Simulation summary

compound; symmetry; case; functional; remark; highest zone-center phonon frequency [cm-1]; measured
monoclinic ScY2AlN4; P2/m; -; GGA-PBEsol; without LO-TO splitting; 638; -
C49 ZrSi2; -; -2% biaxial strain in the (001) plane; HSE; without LO-TO splitting; 456; -
triclinic Zn2Cd2Se2TeS; P1; -; GGA-PBEsol; without LO-TO splitting; 290; -
rhombohedral SrCO3; R3m; -1% uniaxial strain along [1-100]; GGA-PBEsol; without LO-TO splitting; 1432; unstrained SrCO3 (Pnma): highest zone-centre phonon 1546 cm⁻¹ (298 K, Raman spectroscopy)